[EAM (force field)] Pt in Fm-3m, P = 1.5 GPa: volume = 15 Å³/atom; vs observed: Pt (Fm-3m) at ambient pressure: volume = 15.08 Å³/atom (diffraction)
[GGA-PBEsol] GaInNSb in P3m1, (0001) plane strained biaxially by -2%: lattice constant a = 3.793 Å, lattice constant c = 6.718 Å, density = 6.354 g/cm³, mean distance to the nearest neighbour = 2.171 Å, shortest distance from Sb to its first shell of neighbours = 2.570 Å, longest distance from Sb to its first shell of neighbours = 2.892 Å
[GGA-PBE] tungsten titanium vanadium oxide W2TiVO8 in Immm, +2.4% biaxial (001) strain at constant perpendicular cell length (remark: not the ground state): spin polarisation near the Fermi level = 27.83 %, mean in-plane stress, positive in tension = 13.01 GPa
[PBE+D3(BJ)] CdI2-type MgBr2 in P-3m1: static dielectric constant = 6
[r²SCAN] orthorhombic PVO4 in Cmcm, (001) plane strained biaxially by -0.75%: lattice constant a = 5.186 Å, lattice constant b = 7.731 Å, lattice constant c = 6.384 Å, density = 3.787 g/cm³, mean distance to the nearest neighbour = 1.597 Å, shortest distance from O to its first shell of neighbours = 1.516 Å; vs observed: PVO4 (Cmcm): a = 5.232, b = 7.774, c = 6.285 Å (diffraction, on the paper's own axes)
[r2SCANh] sodium lithium sulfide NaLiS in P63/mmc: calculated band gap = 4.5 eV
[rev-vdW-DF2] ordered W0.5Mo0.5SSe in P3m1: volume = 19 Å³/atom
[GGA-PBE] strontium vanadium oxide SrVO3 in Pm-3m, with the lattice vectors of SrMoO3: mean distance to the nearest neighbour = 2.164 Å, mean distance from the V site to its 6 nearest neighbours = 1.999 Å